Within r2SCAN, B2 C2 Er1 (space group P4/mbm) is found to have a ΔE_f of -0.5 eV/atom.

Mg1 Mn1 O6 Ti2 (space group R3) was studied in Boltzmann equation in the hybrid HSE06, where its HSE06 BTE fraction of phonon thermal conductivity arising from intermode tunneling at room temperature equals 7.47 % and its average frequency-normalised phonon broadening at room temperature at the HSE06 level equals 2.5 %.

Rh3Zn4 (space group R-3) was studied in r²SCAN with the coupling to phonons, where its Sommerfeld coefficient γ (r2SCAN, SOC-corrected where applicable) equals 7.82 mJ/(mol K²).

Al2 Co3 Fe1 (space group P4/mmm) was studied in r²SCAN+rVV10, where its crystal density equals 7.00 g/cm^3, its energy relative to competing phases equals 22 meV atom⁻¹, its E_coh per atom equals 4.98 eV/atom and its density of states at the Fermi level equals 0.21 per eV per atom.

Within r2SCAN, Mn3 Si1 W2 (space group P63/mmc) is found to have a maximum atomic magnetic moment μ_max of 1.90 μ_B, a magnetization of 0.00 T, a magnitude of the spin polarization at the Fermi level of 0.00 % and an energy change from FM to the most stable non-FM ordering of -23 meV per magnetic atom.

As1 Ru1 Te1 (space group P21/c) was studied in r²SCAN with the gap of HSE06, with independent particles, where its max. principal optical refractive index extrapolated to zero photon energy equals 4.15 and its effective single-oscillator energy equals 3.4 eV.

Cd1 S3 Zn2 (space group Cmc21) (temperature: 300) was studied in r2SCAN, where its highest principal lattice thermal conductivity (LTC) at room temperature from an r2SCAN phonon BTE calculation equals 11.83 W m-1 K-1, its directionally averaged lattice thermal conductivity κ_l at room temperature for a monoisotopic composition (Peierls–Boltzmann equation, r2SCAN) equals 11.89 W m-1 K-1, its four-phonon (4ph) share of scattering among the phonons responsible for heat transport at room temperature from the Peierls–Boltzmann equation in r2SCAN equals 18.0 %, its phonon MFP at 50% of cumulative κ_L at room temperature from the Boltzmann transport equation with r2SCAN equals 230.1 nm, its κ_L along a at room temperature (BTE, r2SCAN) equals 11.24 W m-1 K-1 and its κ_lat,b (300 K, BTE, r2SCAN) equals 11.83 W m-1 K-1.

Within r²SCAN+rVV10, Nd1 Sc1 Si1(001) surface (space group I4/mmm) is found to have a work function of 2.6 eV.

Within ensemble Monte Carlo (on r²SCAN's valleys corrected by HSE06, with an input set by hand), AgZn2InS4 (space group I-42m) (bands: hse06, direction: fastest, kelvin: 300, field: 100, length: 50, mass: 0.18, screening: 0.062) (remark: with an input chosen by hand) is found to have a peak electron drift velocity of 1.80 10⁷ cm/s, an electric field to reach 90% of the maximum electron drift velocity of 53 kV/cm, an electron peak-velocity field of 71 kV/cm, a percentage fall in electron velocity from its maximum on doubling the field of 33 %, an electron v_d (100 kV/cm) of 1.58 10⁷ cm/s and an average electron energy at 100 kV/cm of 0.693 eV.

Hg2 Sr5 (space group C2/c) was studied in PBEsol, where its total magnetic moment per atom equals 0.0 μB/atom.

Sn3O4 (space group P42/mbc) was studied in r2SCAN (remark: without LO-TO splitting), where its top zone-centre optical mode equals 622 cm⁻¹. In experiments on Sn3O4 (monoclinic, P21/c), the highest zone-centre phonon is 700 cm⁻¹ (film, 295 K, Raman).

Within r2SCAN, Ga1 Ge1 O3(11-1) surface (space group C2/c) is found to have an E_surf of 0.2 J/m2.

ZrSiO4 (space group I41/amd) was studied in r2SCAN, where its ΔE_f equals -3.4 eV/atom. Experiment gives it a formation enthalpy of -2033.4 kJ/mol (zircon, 298 K).

Cd1 Ge2 Na2 S6 (space group Cc) was studied in r²SCAN+rVV10, where its modulus of rigidity (G) equals 14 GPa and its E-modulus equals 35 GPa.

Rb2 Te7 Tl12 (space group P-3) was studied in HSE06, where its volume per atom equals 39 Å³ per atom.

Within r2SCAN, Al2 Br1 Ga1 Ge3 Na4 O12(11-1) surface (space group Cc) is found to have an E_surf of 1.1 J/m2.

AlB2-type manganese diboride was studied in r2SCAN, where its imaginary part of the interband dielectric function averaged over 800–2500 nm equals 38.8, its average C_abs/V of a small sphere in water (λ = 700–1350 nm) equals 5.44 μm² per μm³ and its average C_abs/V of a small sphere in water (λ = 400–700 nm) equals 16.7 μm² per μm³.

Within r2SCAN, Ga5 Ir2 Sc5 (space group Immm) is found to have a crystal density of 7.35 g/cm^3, an energy relative to competing phases of 37 meV atom⁻¹, an E_coh per atom of 4.85 eV/atom and a density of states at the Fermi level of 0.61 per eV per atom.

Co4 Fe1 Mn3 (space group P4/mmm) was studied in time-dependent r²SCAN, where its main peak position of the TDDFT energy-loss function equals 25.5 eV.

Within r2SCAN, Ba1 O8 V3 (space group P21/m) is found to have a maximum atomic magnetic moment μ_max of 0.63 μ_B, a magnetization of 0.00 T and an energy change from FM to the most stable non-FM ordering of -4 meV per magnetic atom.

Fe5 O16 P4 (space group P-1) was studied in r²SCAN+U (remark: without LO-TO splitting), where its top zone-centre optical mode equals 1222 cm⁻¹.

Y2Hf2O5Se2 (space group I4/mmm) was studied in r2SCAN, where its bulk modulus B_0 equals 123 GPa.

Within r2SCAN, C2 Hf1 Ta1 (space group R-3m) is found to have a volume per atom of 12 Å³ per atom.

Within r²SCAN+rVV10, Cu2 Hg1 Se1 Si1 Te3(110) surface (space group Cm) is found to have an E_surf of 0.5 J/m2.

The (110) surface of HfSb2 (space group P4/nmm) was studied in r²SCAN+rVV10, where its E_surf equals 0.8 J/m2.

Within r²SCAN+rVV10, famatinite-type Cu3AsSe4 is found to have a modulus of rigidity (G) of 26 GPa and an E-modulus of 70 GPa. Experimentally, Cu3AsSe4 (I-42m) has a shear modulus of 25.2 GPa (298 K, ultrasound) and a Young's modulus of 70 GPa (298 K).

Nb2 Ta6 Ti1(11-20) surface (space group P-3m1) was studied in r2SCAN, where its work function equals 4.8 eV.

Cl3 Se1 W1 (space group C2/m) was studied in Boltzmann equation in r²SCAN+rVV10 (remark: relaxed again to an a axis 11% shorter than its try's), where its coherence fraction κ_C/(κ_P + κ_C) at room temperature from r2SCAN BTE calculations equals 2.26 % and its ⟨Γ/ω⟩ (phonon BTE, r2SCAN, 300 K) equals 1.54 %.

Ba2 O3 Sr1 (space group Immm) was studied in HSE06, where its calculated E_g^dir equals 3.51 eV and its calculated band gap including spin-orbit coupling equals 3.48 eV.

Sr3Al2As4 (space group Pnma) was studied in HSEsol, where its ΔE_f equals -1.1 eV/atom.

chalcopyrite ZnSiAs2 (space group I-42d) was studied in derived from AMSET without the carriers' screening of phonons (r²SCAN's bands fitted to HSE06's, with spin-orbit coupling), and from the phonons' Boltzmann equation (r²SCAN), where its figure of merit zT at 600 K and optimal electron doping, with κ_l scaled from its 300 K value equals 0.325.

Within r²SCAN+rVV10, Cu3 K2 S5 U1 (space group Cmcm) (remark: the magnetic order is undecided) is found to have a maximum atomic magnetic moment μ_max of 1.51 μ_B, a magnetization of 0.00 T, a magnitude of the spin polarization at the Fermi level of 0.00 % and an energy change from FM to the most stable non-FM ordering of -3 meV per magnetic atom.